compound	space group	case	functional	remark	incompressibility [GPa]	lab value
NaInF$_4$	R-3m	-	PET-MAD-S 1.6 (machine-learned potential)	-	69	-
SrPbO$_3$	Pm-3m	-	AM05	-	118	-
Be$_2$AsI	P3m1	-	r2SCAN+D3(BJ)	-	36	-
In$_2$Al$_5$P$_7$	R3m	-	PET-OMAD-S (machine-learned potential)	-	77	-
GeSe	Fm-3m	lattice fixed to that of SnSe	r2SCAN	-	24	unstrained GeSe (Pnma): bulk modulus = 37.9 GPa
PbSnS$_2$	R-3m	-	LDA	-	64	-
brucite H2MgO2	P-3m1	-	r2SCAN+rVV10	-	61	bulk modulus = 39.6 GPa (brucite (CdI2-type, trigonal), 300 K, synchrotron powder X-ray diffraction under pressure)
GeSSe	Pc	-	SevenNet-0 (machine-learned potential)	doubtful: it relaxed to a cell whose proportions differ from the given one's by over 8%	16	-